A B(N) center in InNTi3 (R-3m) (substitution level 1/7) was studied in GGA-PBEsol, where its substitution energy E_sub equals 2.52 eV.

Within GGA-PBEsol, NbMo5Pt2 (P-4m2) is found to have a N(E) within ~0.4 eV of EF of 1.049 states/eV per atom.

A (100)-oriented surface of Cl4IRb5 (C2/m) (20.5 Å thin film) was studied in HSE06, where its conduction band minimum below the vacuum level equals 0.90 eV.

Within r2SCAN+rVV10, Sb substituting for Ge in Fe2AlGe (Fm-3m) (1 in 8) (remark: doubtful) is found to have a cell spin magnetic moment of 0.962 μB.

A (110)-oriented surface of H6IrK2Na (Fm-3m) (11.3 Å thin film) was studied in LDA, where its VBM depth below vacuum equals 4.39 eV.

The (110) surface of YScRuAg (P4mm) (11.7 Å film) was studied in HSE12s+SOC, where its workfunction equals 3.58 eV.

Within MACE-MPA-0 (machine-learned potential), a neutral Au vacancy in BaAu2AgGa (I-4m2) (25-atom cell, from the pure elements) is found to have a defect formation energy of 0.62 eV.

Within GGA-PBEsol, a (10-11)-oriented surface of Bi4MgRh2 (R-3m) (11.6 Å thin film) is found to have a workfunction of 4.08 eV.

A (010)-oriented surface of Al4As4GaP (Cm) (4.0 Å thin film) was studied in LDA, where its conduction band minimum below the vacuum level equals 3.92 eV.

IrP2 (P21/c) was studied in N12, where its average volume per atom equals 14.7 Å³ per atom.

A Se(P) center in AlGa3P2Sb2 (C2) (substitution level 1/8) was studied in r2SCAN+D3(BJ)+SOC, where its theoretical largest spacing between adjacent energy levels near the Fermi level equals 0.974 eV and its theoretical E_gap (HOMO-LUMO) equals 0.000 eV.

Ag3Co3NiRu (P1) was studied in HSE06, where its net magnetization equals 1.09 μB per atom.

GaSi3Sr4 (Pmm2) was studied in HSE06, where its N(E) within ~0.4 eV of EF equals 0.256 states/eV per atom.

A (11-20)-oriented surface of CN2VW2 (P-6m2) (7.1 Å thin film) was studied in HSE06 (remark: doubtful: it includes the strain energy of another functional's geometry), where its specific surface energy equals 3.44 J/m².

Within LDA, a neutral V(As) center (site 4 of 8) in AlAs8In7 (R3m) (48-atom supercell, referenced to the pure elements) (remark: doubtful: it includes the strain energy of another functional's geometry) is found to have a defect formation energy of 2.73 eV.

Within HISS, a (100)-oriented surface of As5GaIn4 (I-4m2) (8.5 Å thin film) is found to have a theoretical energy band gap of 1.70 eV. When In0.8Ga0.2As (alloy, zinc blende, F-43m) is measured, the band gap is 0.56 eV (film, 77 K, photoluminescence).

A (001)-oriented slab of AlNi4 (around 7 angstroms thick, outermost aluminum swapped out for gallium) was studied in GGA-PBEsol, where its mean nearest-neighbor separation equals 2.424 angstrom, its vertical distance between the top and bottom atoms equals 5.436 angstrom and its separation between a replacement atom and the closest atom in the rest of the thin film equals 2.462 angstrom.

As4K2Na2PdPt (C2/m) was studied in r²SCAN, where its KNaPdAs2–KNaPtAs2 mixing energy (Cmcm endmembers as reference) equals -3.147 meV per atom.

A Zr(Ir) center in Ge4Ir (P3121) (substitution level 1/6) was studied in HISS, where its N(E) within ~0.4 eV of EF equals 0.228 states/eV per atom.

Within r²SCAN, a neutral Si-on-Sn antisite (site 4 of 5) in Sn5Ge4Si (Cm) (30-atom cell) is found to have a N(E) within ~0.4 eV of EF of 0.060 states/eV per atom.

Within HSE12s, a neutral v(Ti) center (site 3 of 4) in Si6Ti9V (P312) (32-atom host supercell) is found to have a N(E) within ~0.4 eV of EF of 0.452 states/eV per atom.

Within PET-OMat-S (machine-learned potential), Bi4Sc5Te (I4/mmm) is found to have an average volume per atom of 27.2 Å³ per atom.

A (110)-oriented surface of CoSn4 (Ccce) (10.9 Å thin film) was studied in LDA, where its N(E) within ~0.2 eV of EF equals 0.526 states/eV per atom.

Within HSE06, a Te(P) center (site 3 of 7) in Al2Ga6NP7 (R3m) (substitution level 1/21) is found to have a theoretical E_gap (HOMO-LUMO) of 0.000 eV.